At the DFT (PBEsol) level, dysprosium iridium ruthenium silicide (Dy2IrRu3Si4) [C222] shows a net magnetic moment μ of 0.95 μB/atom. According to r2SCAN meta-GGA, vanadium molybdenum phosphide (VMoP2) [P3m1] has an enthalpy of formation of -0.76 eV/atom. At the HSEsol level, thallium vanadium bromide (TlVBr6) [F-43m] shows a computed smallest direct gap of 1.206 eV and a median optical transition energy E_med of 2.671 eV. At the r2SCAN meta-GGA level, Sr2CaB6O12 [R-3] shows a computed smallest direct gap of 6.124 eV. According to r2SCAN meta-GGA, zirconium cobalt nickel silicide (ZrCo2NiSi5) [P3m1] has an enthalpy of formation of -0.44 eV/atom. According to rSCAN, ordered GaP0.2As0.4Sb0.4 [I-4m2] has a me* of 0.04 m_e. At the r2SCAN meta-GGA level, Y3NiAg2 [P4/mmm] shows an enthalpy of formation of -0.34 eV/atom. According to HSE06 hybrid DFT, tin scandium selenide (SnSc2Se4) [R-3m] has a computed smallest direct gap of 1.606 eV. In the lab, unstrained TiS2 (C2/m) shows a volume of 39.12 Å³/atom (diffraction). According to r2SCAN meta-GGA, cubic TiS2 (+1% isotropic strain within the (110) plane) has a volume of 20.0 Å³ per atom. Measurements on CuInSe2 (I-42d) find a shear modulus of 21.81 GPa (polycrystal, 295 K, from pulse-echo speeds of sound) and a Poisson's ratio of 0.35 (polycrystal, 295 K, from pulse-echo speeds of sound). Measurements on CuInSe2 (chalcopyrite, I-42d) find a Young's modulus of 68.8 GPa (ultrasound). Measurements on CuInSe2 (diamond-like, I-42d) find a longitudinal speed of sound of 3.77 km/s (literature experiment). According to PET-OMat-S (machine-learned potential), copper indium selenide (CuInSe2) [Ima2] (Ima2 ordering) has a Voigt–Reuss–Hill shear modulus of 20.14 GPa, an isotropic Young's modulus in the Voigt–Reuss–Hill (VRH) scheme of 53.47 GPa, a maximum zone-centre vibrational frequency of the computational cell of 211.4 cm^-1, a total energy with respect to the P-4m2-ordered phase of 24.49 meV/atom, a ν_VRH of 0.327 and an isotropic aggregate VP of 3.773 km/s. At the DFT-LDA level, RhSn4 [P3121] shows a density of electronic states g(E) within roughly 0.4 eV on either side of the Fermi level of 0.330 states/eV per atom. According to DFT (PBEsol), La3Pt2N3P2 [I4/mmm] has a density of electronic states g(E) within roughly 0.2 eV on either side of the Fermi level of 0.331 states/eV per atom.